1. Mg2Al2O5 (space group C2/m): r2SCAN meta-GGA density 3.58 g/cm3, energy relative to competing phases 59 meV per atom, E_coh 5.89 eV per atom
2. Pb3Mg4Na4 (space group C2/m, No. 12): r2SCAN meta-GGA computed band gap 0.00 eV
3. NiCo2FeSr2P4 (space group P-4m2, No. 115): r2SCAN meta-GGA net magnetization 0.00 Bohr magnetons per atom
4. CuW (space group P-1, No. 2): r2SCAN meta-GGA V/N 13.8 Å³/atom
5. Sc2VN3 (space group Immm): DFT (PBEsol) bulk modulus K 233 GPa
6. MoCs3F8 (space group I-42m, No. 121): r²SCAN+U+rVV10 shear modulus 11 GPa, Young's modulus E 31 GPa
7. CuCo4Y (space group P-6m2, No. 187): r2SCAN meta-GGA largest local moment 1.78 μ_B, spontaneous magnetization 0.83 T, magnitude of the spin polarisation of the Fermi-level density of states 65 %, energy advantage of parallel spin alignment over the best alternative arrangement 59 meV per magnetic atom
8. NiV6Ge (space group Pm-3, No. 200): r2SCAN meta-GGA largest local moment 0.41 μ_B, spontaneous magnetization 0.35 T, magnitude of the spin polarisation of the Fermi-level density of states 24 %, energy advantage of parallel spin alignment over the best alternative arrangement 9 meV per magnetic atom
9. Al2ZnS4 (space group R32, No. 155): r2SCAN meta-GGA V/N 27.2 Å³/atom; vs experimental value: Al2ZnS4 (Fd-3m): volume = 17.88 Å³/atom (diffraction)
10. Ag2Cu2O3 (space group I41/amd): HSE06 hybrid DFT net magnetization 0.00 Bohr magnetons per atom
11. Al2Be6Mn (space group Imm2, No. 44): r2SCAN meta-GGA density 3.13 g/cm3, E_coh 3.83 eV per atom, total density of states (TDOS) at E_F 0.204 per eV per atom
12. Zr8N9 (space group Cmcm, No. 63): r2SCAN meta-GGA bulk modulus K 245 GPa
13. SnBiF5 (space group Pbca, No. 61): r²SCAN+rVV10 net magnetization 0.00 Bohr magnetons per atom
14. PdCoGe2 (space group P2_1/m, No. 11): r2SCAN meta-GGA formation energy from the elements -0.24 eV per atom
15. VCa4O5 (space group R-3m, No. 166): r²SCANh largest local moment 2.24 μ_B, spontaneous magnetization 0.00 T, energy advantage of parallel spin alignment over the best alternative arrangement -89 meV per magnetic atom
16. BiGeSbO6 (space group P312, No. 149): derived from AFQMC on cohesion (with the RPA's size correction) correlation contribution to E_coh 2.43 eV per atom
17. GaIrMn2 (space group I-4m2, No. 119): r2SCAN meta-GGA V/N 13.9 Å³/atom
18. IrNi2Cr (space group Imma, No. 74): r2SCAN meta-GGA V/N 12.2 Å³/atom
19. (11-20) CrCuS2 surface (space group R3m, No. 160): r2SCAN meta-GGA valence band maximum below the vacuum level 5.39 eV
20. Ni3BiO6 (space group P-31c, No. 163): r²SCAN+U+rVV10 net magnetization 0.00 Bohr magnetons per atom
21. orthorhombic perovskite MgGeO3: r2SCAN meta-GGA bulk modulus K 216 GPa; vs experimental value: bulk modulus = 229 GPa (perovskite)
22. Li3CaV3O3H9F23 (space group P3): HSE06 hybrid DFT V/N 16.1 Å³/atom
23. NbFeGe (space group Pnma), double counting: fixed, bands: pbesol, kelvin: 600: PBEsol+DMFT at 600 K with a fixed double counting, paramagnetic band gap of the paramagnetic state from DMFT 0.0 eV, m*/m_band (DMFT) 3.30, DMFT electronic specific heat coefficient per formula unit 44.7 mJ/(mol K²), maximum persistent local magnetic moment along one axis in the paramagnetic state (DMFT) 1.40 μ_B, largest single-axis instantaneous local moment from dynamical mean-field theory 2.13 μ_B
24. CuMn2O3 (space group C2/m): r²SCAN+U bulk modulus K 132 GPa
25. Zn2HfGeW2O12 (space group Pnc2, No. 30): r²SCANh computed band gap 4.42 eV
26. Fe7Nb4Si (space group P-3m1, No. 164): r²SCAN+rVV10 largest local moment 2.52 μ_B, spontaneous magnetization 0.00 T, magnitude of the spin polarisation of the Fermi-level density of states 0.00 %, energy advantage of parallel spin alignment over the best alternative arrangement -14 meV per magnetic atom
27. Bi2CaO4 (space group C2/m, No. 12): r²SCAN+rVV10 shear modulus 32 GPa, Young's modulus E 81 GPa
28. beta-Si3N4 (space group P63/m): diffusion Monte Carlo on cohesion (with LDA's fixed nodes) DMC cohesive energy 6.08 eV per atom; vs experimental value: Si3N4 (α, P31c): cohesive energy = 3993.2 kJ/mol, or 5.9124 eV per atom
29. Bi2VLu (space group R-3m, No. 166): r²SCAN+rVV10 V/N 26.1 Å³/atom
30. Na3CoO7C2 (space group P-1, No. 2): HSE06 hybrid DFT (remark: the magnetic order is undecided) net magnetization 0.00 Bohr magnetons per atom
31. Ti2Zn3Sn (space group Amm2): r2SCAN meta-GGA net magnetization 0.00 Bohr magnetons per atom
32. NiBi2SiS6 (space group P2_1/c, No. 14): r²SCAN+rVV10 V/N 22.0 Å³/atom